monoclinic Cs2RbTiCl6 [C2/m, no. 12] was studied in DFT-HSE06, where its theoretical band gap equals 2.73 eV.
Within DFT-HSE06, C12H24Ca2N6NiO24 [P-1] is found to have a theoretical band gap of 3.84 eV.
monoclinic Sr2PuRuO6 [P21/c, no. 14] was studied in r²SCAN+U, where its theoretical band gap equals 0.19 eV.
orthorhombic AlHSe [Pnnm, no. 58] was studied in DFT-HSE06, where its theoretical band gap equals 4.06 eV.
BaCO3 [R3m] was studied in DFT-HSE06, where its theoretical band gap equals 6.42 eV.
Within DFT-HSE06, tetragonal BaRuAuP [P4/nmm, no. 129] is found to have a theoretical band gap of 0.00 eV.
Within DFT-r2SCAN, rhombohedral Sc4Ir2Ga [R-3m, no. 166] is found to have a theoretical band gap of 0.00 eV.
tetragonal Y2MnPt4Ga3 [P-4m2, no. 115] was studied in DFT-r2SCAN, where its theoretical band gap equals 0.00 eV.
Within DFT-HSE06, monoclinic NaMoO(PO4) [C2/c, no. 15] is found to have a theoretical band gap of 0.83 eV.
Within DFT-HSE06, HgSn2Bi2 [C2/m] is found to have a theoretical band gap of 0.00 eV.
Within DFT-r2SCAN, orthorhombic CsLu2CuS4 [Cmcm, no. 63] is found to have a theoretical band gap of 1.37 eV.
monoclinic BaNi3Ge2 [C2/m, no. 12] was studied in DFT-HSE06, where its theoretical band gap equals 0.00 eV.
Within DFT-r2SCAN, cubic Sc2AgIn [Fm-3m, no. 225] is found to have a theoretical band gap of 0.00 eV.
Within DFT-HSE06, trigonal RbCeMgCl6 [P-31c, no. 163] is found to have a theoretical band gap of 4.85 eV.
Within DFT-r2SCAN, tetragonal Sc5Zn2Sb [I4/mcm, no. 140] is found to have a theoretical band gap of 0.00 eV.
Within DFT-HSE06, tetragonal BaZrN2 [I-42d, no. 122] is found to have a theoretical band gap of 3.14 eV. Measurements on BaZrN2 (P4/nmm) find a band gap of 1.97 eV (polycrystal, optical absorption edge).